Computed values

With PBEsol, we obtain for Cu (Fm-3m, No. 225) (-1.5% (001) biaxial strain) an atomic volume of 11.2 Å3/atom. Measurements on unstrained Cu (Fm-3m) find a volume of 11.79 Å³/atom (293 K, diffraction).

With PET-OMat-S (machine-learned potential), we obtain for Li2O (Fm-3m) (+1.2% biaxial strain in the (111) plane) an atomic volume of 8.4 Å3/atom. As measured, unstrained Li2O (Fm-3m) has a volume of 8.18 Å³/atom (diffraction).